Calculated properties

| Compound | Symmetry | Case | Theory | Remark | Result | measured |
|---|---|---|---|---|---|---|
| Al2NP | No. 160 | uniaxial strain ε = -0.8% along [1-100] | PBEsol | - | energy relative to the unstrained structure 0.382 meV atom⁻¹; uniaxial stress (tension positive) -1.119 GPa | - |
| Ca3NSb | No. 221 | - | GW (G0W0@PBE) | - | calculated minimum direct energy gap 0.826 eV | - |
| CaIrO3 | Cmcm | at 4 GPa | PBE | - | lattice constant a 3.195 Å; unit-cell parameter b 9.755 Å; unit-cell edge length c 7.311 Å; mass per unit volume 8.169 g/cm³; mean NN distance 2.079 Å; minimum distance from O to its nearest neighbors 1.983 Å | CaIrO3 (post-perovskite, Cmcm): a = 3.147, b = 9.863, c = 7.299 Å (Cmcm setting, quoted from earlier work, on the paper's own axes) |
| Cl5Nb | No. 63 | - | PBE+D3(BJ) | - | formation energy -0.94 eV/atom | Cl5Nb (C2/m): formation enthalpy -797.7 kJ/mol (at 298 K) |
| rock-salt AsLa | - | (110)-plane biaxial strain: -1% | PBE | - | mass per unit volume 6.051 g/cm³; mean NN distance 3.067 Å; minimum distance from La to its nearest neighbors 3.067 Å; longest La–neighbour distance in the first coordination sphere 3.093 Å; strain perpendicular to the (110) plane 0.710 % | - |
| CoPd | R-3m | - | LDA | - | magnetization M 1.09 Bohr magnetons per atom | CoPd (alloy, Fm-3m): saturation moment per atom 1.165 μB (magnetic induction) |
| rhombohedral GeTe | - | - | PBEsol | - | formation energy -0.11 eV/atom | formation enthalpy -7.8 kcal/mol (298 K) |
| AlGa2P3 | No. 119 | (001)-plane biaxial strain: +3% | HSE06@PBE | - | calculated E_gap 1.87 eV | - |
| ZrSn4S10 | P-3m1 | +0.8% biaxial strain in the (0001) plane | HSE06@PBE | - | calculated E_gap 1.84 eV | - |
| AlB4Nb | No. 47 | (100)-plane biaxial strain: -1.2% | PBE | - | lattice constant a 3.057 Å; unit-cell parameter b 3.271 Å; unit-cell edge length c 5.220 Å; mass per unit volume 5.190 g/cm³; mean NN distance 1.947 Å; minimum distance from B to its nearest neighbors 1.695 Å | - |
| Cd2MgO6Zn3 | No. 8 | at a pressure of 5 GPa | PBEsol | - | V/N 12.7 A^3/atom | - |
| Br2Cd | - | atomically thin sheet, under an in-plane biaxial strain of -0.75% | PBE | - | electron affinity (EA) 4.00 eV | - |
| CSi | No. 194 | - | LDA | - | V/N 14.1 A^3/atom | CSi (R3m): volume 10.35 Å³/atom (diffraction) |
| Mo2Ti | No. 69 | (010)-plane biaxial strain: +1.5% | PBEsol | - | longest Ti–neighbour distance in the first coordination sphere 2.740 Å; strain perpendicular to the (010) plane -1.511 % | - |
| AuInSn2 | No. 99 | (001)-plane biaxial strain: +0.5% | PBEsol | - | unit-cell edge length c 8.083 Å; mass per unit volume 9.766 g/cm³; mean NN distance 3.044 Å; minimum distance from Au to its nearest neighbors 2.959 Å; longest Au–neighbour distance in the first coordination sphere 3.404 Å; strain perpendicular to the (001) plane -0.695 % | - |
| δ-NW | - | (0001)-plane biaxial strain: +1.2% | optB88-vdW | - | N(E) within ~0.2 eV of EF 0.522 states/eV per atom; mean Fermi speed 6.873 10⁵ m/s; energy relative to the unstrained structure 5.397 meV atom⁻¹; half-trace of the in-plane stress tensor (compression negative) 7.012 GPa | - |
| C5GeSi5Sn | No. 156 | (0001)-plane biaxial strain: +1.2% | GFN1-xTB (tight binding) | - | N(E) within ~0.4 eV of EF 0.259 states/eV per atom | - |
| CoO6Sr2V | No. 8 | - | PBE+U | - | lattice constant a 7.755 Å; unit-cell parameter b 7.893 Å; unit-cell edge length c 5.506 Å; angle β between the conventional lattice vectors a and c 134.5 ° | - |
| Fe8GaNb3 | No. 156 | - | PBE | - | magnetization M 0.80 Bohr magnetons per atom | - |
| Co6TaW | No. 187 | - | EAM (force field) | without LO-TO splitting | maximum zone-center phonon frequency (no LO-TO splitting) 299 cm-1 | - |
| rhombohedral Sb | R-3m | - | r²SCAN | doubtful | N(E) within ~0.2 eV of EF 0.058 states/eV per atom | - |
| MgO4Sn2Zn | No. 99 | - | PBE+D3(BJ) | - | formation energy -1.48 eV/atom | - |
| GeSi3 | No. 10 | - | PET-MAD-S 1.6 (machine-learned potential) | - | V/N 20.8 A^3/atom | - |
| Sm2AuAgSb4 | P-4m2 | - | PET-OMat-S (machine-learned potential) | not the ground state | Voigt–Reuss–Hill shear modulus 30.30 GPa; Young's modulus (Voigt–Reuss–Hill average) 78.89 GPa; elastic stiffness c11 110.8 GPa; elastic stiffness c12 55.34 GPa; elastic stiffness c13 49.87 GPa; elastic stiffness c33 77.32 GPa | - |
| alpha-Ga | - | uniaxial strain ε = +2% along [010] | PW91 | - | N(E) within ~0.2 eV of EF 0.209 states/eV per atom; mean Fermi speed 7.927 10⁵ m/s | - |
| γ-ClCu | - | - | GW (G0W0@PBE) | - | calculated E_gap 1.69 eV | band gap 3.3 eV (at the zone centre) |
| Zr2SSe3 | C2 | on the lattice of Sn2SSe3 | PBEsol | - | harmonic mean of the directional hole effective masses 1.983 m₀ | - |
| CdMgC2S6 | R-3 | +1% biaxial strain in the (0001) plane | revTPSS | - | harmonic mean of the directional hole effective masses 1.131 m₀ | - |
| O6SnSrZr2 | No. 123 | - | PBE | - | K0 155 GPa | - |
| Al2AsSb | No. 156 | - | PBE | - | harmonic mean of the directional hole effective masses 0.228 m₀; Voigt–Reuss–Hill shear modulus 33.20 GPa; Young's modulus (Voigt–Reuss–Hill average) 83.12 GPa; elastic stiffness c11 103.8 GPa; elastic stiffness c12 35.63 GPa | - |
| OSn | No. 36 | - | SevenNet-l3i5 (machine-learned potential) | doubtful: it includes the strain energy of another functional's geometry | formation energy -1.16 eV/atom | OSn (P4/nmm): formation enthalpy -286.4 kJ/mol (298 K) |
| BGaP2 | No. 160 | (0001)-plane biaxial strain: +1% | PBE | without LO-TO splitting | maximum zone-center phonon frequency (no LO-TO splitting) 710 cm-1 | - |